First-principles data

GdNi2GaSi2 [Cmcm] was studied in PBE+U, where its average volume per atom equals 15 Å3/atom.
delta′-Ti2N [I41/amd] (+1.6% (001) biaxial strain) was studied in GFN1-xTB (tight binding), where its average volume per atom equals 12 Å3/atom. In experiments on unstrained Ti2N (I41/amd), the volume is 12.58 Å³/atom (diffraction).
In4SbP3 [P-43m] was studied in r²SCAN, where its average volume per atom equals 28 Å3/atom.
orthorhombic Pt10In2CS [Pmmm] (at a pressure of 3 GPa) was studied in PBE, where its average volume per atom equals 16 Å3/atom.
YSc4InN6 [Cm] was studied in PBEsol, where its average volume per atom equals 12 Å3/atom.
Within PBE, cubic PtSi [Pm-3m] is found to have an average volume per atom of 15 Å3/atom. Measurements on PtSi (Pnma) find a volume of 14.79 Å³/atom (diffraction).
tetragonal ordered Ge0.8Sn0.2 [I-4m2] was studied in LDA, where its average volume per atom equals 24 Å3/atom.
Within PBEsol, orthorhombic Li3PAs2Cl2 [Fmm2] (at a pressure of 3 GPa) is found to have an average volume per atom of 17 Å3/atom.